Formula; Space group; System; Theory; Remark; Result; measured
CdI2-type stannic selenide; -; temperature: 300; Boltzmann equation in the hybrid HSE06+D3; -; "average κL at 300 K (HSE06, BTE) 7.06 W/m-K; phonon thermal conductivity κph in the direction where it is lowest, from the Boltzmann equation with HSE06 at 300 K 2.10 W/m-K; ratio of κL along the most conductive direction to that along the least conductive at 300 K (Boltzmann transport, HSE06) 4.54; average phonon linewidth-to-frequency ratio at 300 K from the Boltzmann transport equation with HSE06 1.64 %; relative coherence contribution to the lattice thermal conductivity at 300 K (BTE, HSE06) 1.27 %"; thermal conductivity = 0.9 W/(m K) (single crystal, along c, 300 K, laser flash)
Bi₅V₃O₁₅; P1, #1; temperature: 300; Boltzmann equation in the hybrid HSE06; -; "average κL at 300 K (HSE06, BTE) 0.99 W/m-K; phonon thermal conductivity κph in the direction where it is lowest, from the Boltzmann equation with HSE06 at 300 K 0.80 W/m-K; ratio of κL along the most conductive direction to that along the least conductive at 300 K (Boltzmann transport, HSE06) 1.59; HSE06 average phonon linewidth-to-frequency ratio at 300 K 5.1 %; HSE06 coherence fraction κC/(κP + κC) at 300 K 45 %"; -
Li₂GeV₂O₈; P4̄, #81; temperature: 300; Boltzmann equation in the hybrid HSE06; -; "average κL at 300 K (HSE06, BTE) 2.16 W/m-K; HSE06 lattice thermal conductivity along the least conductive direction at 300 K 2.00 W/m-K; ratio of κL along the most conductive direction to that along the least conductive at 300 K (Boltzmann transport, HSE06) 1.15; average phonon linewidth-to-frequency ratio at 300 K from the Boltzmann transport equation with HSE06 5.93 %; relative coherence contribution to the lattice thermal conductivity at 300 K (BTE, HSE06) 16.23 %"; -
CoCr(BO₃)₂; R3̄, #148; temperature: 300; Boltzmann equation in the hybrid HSE06; without scattering by spins; "average κL at 300 K (HSE06, BTE) 51.56 W/m-K; phonon thermal conductivity κph in the direction where it is lowest, from the Boltzmann equation with HSE06 at 300 K 46.42 W/m-K; ratio of κL along the most conductive direction to that along the least conductive at 300 K (Boltzmann transport, HSE06) 1.17"; -